Within v2-sregTM, the (010) surface of CuMoO4-III in P-1 (14.5 Å film) (remark: not the ground state) is found to have a max. atomic spin moment m_s of 0.659 Bohr magnetons. Within HISS, KNaLiNiO2 in I-4m2 is found to have a max. atomic spin moment m_s of 0.917 Bohr magnetons and an enthalpy of mixing ΔH_mix from the I4/mmm end members KNa2NiO2 and KLi2NiO2 of 37.14 meV per atom. The (010) surface of EuCl2 in Pnma (4.4 Å film) was studied in vdW-DF2, where its max. atomic spin moment m_s equals 6.654 Bohr magnetons. Within DFT (r2SCAN), the (11-20) surface plane of rubidium chromium vanadium chloride (RbCrVCl6) in P312, no. 149 (9.3 Å slab) is found to have a max. atomic spin moment m_s of 3.150 Bohr magnetons. Within mBEEF, CrRbS2O8 in P-3, no. 147 is found to have a max. atomic spin moment m_s of 2.897 Bohr magnetons. The (001) surface plane of clinopyroxene cobalt metagermanate (4.9 Å slab) was studied in DFT (PBEsol), where its max. atomic spin moment m_s equals 2.448 Bohr magnetons. Ta substituting for Y in Y2Si2O7 in P21/m (1 in 8) was studied in hybrid DFT (HSE06) (remark: doubtful: two programs disagree under PBEsol), where its max. atomic spin moment m_s equals 1.071 Bohr magnetons. In experiments on NiTiO3 (R-3), the ordered moment is 2.25 μB (ilmenite, for Ni). ilmenite nickel titanate was studied in AM05+U, where its max. atomic spin moment m_s equals 1.732 Bohr magnetons. Within r2SCAN+D3(BJ), CoC4N2H8O4 in C2/m, no. 12 is found to have a max. atomic spin moment m_s of 2.657 Bohr magnetons. The (100) surface plane of potassium gadolinium telluride (KGdTe4) in P4/nbm, no. 125 (10.1 Å slab) was studied in hybrid DFT (HSE06), where its max. atomic spin moment m_s equals 7.108 Bohr magnetons. A neutral Sr vacancy defect (VSr) in Sr6PdNi intermetallic in P-31c, no. 163 (32-atom host supercell) was studied in optB88-vdW, where its max. atomic spin moment m_s equals 0.000 Bohr magnetons. In the lab, FeAsO4 (P21/c) shows an ordered moment of 4.01 μB (for Fe, 4.2 K, time-of-flight neutron powder diffraction). Within r2SCAN+rVV10, monoclinic FeAsO4 in P21/c (remark: not the ground state) is found to have a max. atomic spin moment m_s of 3.973 Bohr magnetons.